crystal  space group  system  method  mean atomic volume [A^3/atom]  observed
Co2LiGe  Fm-3m, #225  -  PET-OMat-S (machine-learned potential)  11.0  volume = 11.41 Å³/atom (diffraction)
CdPbAsP  P-4, #81  2:2 superlattice  PET-MAD-S 1.6 (machine-learned potential)  28.4  -
Ti2Mo2GeSi  P4mm, #99  -  DFT (PBEsol)  14.8  -
BaAuAs  P63/mmc  -  r2SCAN meta-GGA  27.5  -
SiSSe  C2/m, #12  -  HSE06+D3  28.3  -
SiGeS4  P-3m1, #164  1:1 superlattice  HSE06+D3  19.1  -
Cu3In  Pmmn, #59  -  PET-OMAD-S (machine-learned potential)  13.7  -
Sn3Pb3Se2Te4  Pm  -  BEEF-vdW  34.2  -
FeCo2Pt2Pd3  I4mm, #107  1:1 superlattice  SOGGA  13.2  -
Zr2Sc2Co3Ga  P4/mmm, #123  4:4 superlattice  DFT (PBEsol)  15.8  -
Al2SeSCl2  Pm  -  rev-vdW-DF2  24.6  -
Zr2V2GeSi  P4mm, #99  -  r2SCAN meta-GGA  16.6  -
BaPtSnGe2  I4mm, #107  -  PET-MAD-S 1.6 (machine-learned potential)  23.6  -
hcp In  -  -  TPSS  26.4  In (I4/mmm): volume = 26.14 Å³/atom (diffraction)
YLuH2ClI3  P3m1  2 + 2 superlattice  r2SCAN+D3(BJ)  24.2  -
V2RuPt  Pmmm  1 + 1 superlattice  DFT (PBEsol)  13.5  -
monoclinic Cu2SnS3  -  -  DFT (PBEsol)  19.6  volume = 20.11 Å³/atom (diffraction)
SrPt2Ge  R-3m, #166  -  PET-OMat-S (machine-learned potential)  22.5  -
CoNi3Se2S2  Cmm2, #35  1:1 superlattice  DFT (PBEsol)  16.7  -
MgCo2Zn3Si2  P3m1, #156  -  r2SCAN meta-GGA  13.5  -
Al2SeSBrCl  Pm, #6  2:2 superlattice  PET-OMAD-S+D3(BJ) (machine-learned potential)  23.9  -
CdSiAsP  I212121, #24  1:1 superlattice  DFT (PBEsol)  22.3  -
CeSnO4  P4/nmm, #129  2:2 superlattice  optB88-vdW+U  12.7  -
LaCl2I  P21/m, #11  -  DFT (PBEsol)  29.0  -
RbKNb2O6  Amm2, #38  2:2 superlattice  HSE06 hybrid DFT  13.3  -
Ca2MgBeSb2H2  P3m1, #156  1:1 superlattice  HSE06 hybrid DFT  19.8  -
Ti2CuAl2  I4mm, #107  -  r2SCAN meta-GGA  15.0  -
TaWRh4Ni2  Cm, #8  2:2 superlattice  DFT (PBEsol)  13.4  -
NbVC2  P4/mmm  1 + 1 superlattice  DFT (PBEsol)  10.0  -
ScInNb2O8  P2  1 + 1 superlattice  DFT (PBEsol)  11.8  -
LaAgCdP2  P3m1, #156  -  HSE06 hybrid DFT  22.5  -
BaAgS2  Cmcm  -  HSE06 hybrid DFT  26.5  -